Computed values

PBEsol run on HfTiRu3 intermetallic (P4mm) finished: electronic density of states near the Fermi level (within about 0.2 eV) = 1.149 states/eV per atom
GW (G0W0@PBEsol) run on Na3CaYSe4 (P-43m) finished: calculated band gap = 3.88 eV
r²SCAN+D3(BJ) run on HgGaSSe (P63mc) finished: density ρ = 6.697 g/cc, average distance from each atom to its closest neighbor = 2.483 Å, unit-cell parameter a = 3.516 Å, unit cell dimension c = 17.66 Å, avg. NN distance at the Hg site (4 neighbors) = 2.743 Å
HSE06 run on ordered Cs1.5Na1.5P (P3m1) (remark: doubtful: two programs disagree under PBEsol) finished: unit cell dimension c = 13.95 Å
MACE-MPA-0 (machine-learned potential) run on Ti6CoPd (Pm-3) finished: cell volume per atom = 15.4 Å3/atom
LAK run on CaPdAgSn2 intermetallic (I-4m2) finished: cell volume per atom = 25.1 Å3/atom
LDA run on L10 PtFe (P4/mmm) (remark: not the ground state; doubtful: it includes the strain energy of another functional's geometry) finished: formation energy from the elements = -0.14 eV atom⁻¹ [experiment: formation enthalpy -45.9 kJ/mol (give or take 0.02)]
MS2 run on zirconium chromium arsenide Zr6CrAs2 (P-62m), at 20 GPa finished: electronic density of states near the Fermi level (within about 0.2 eV) = 0.675 states/eV per atom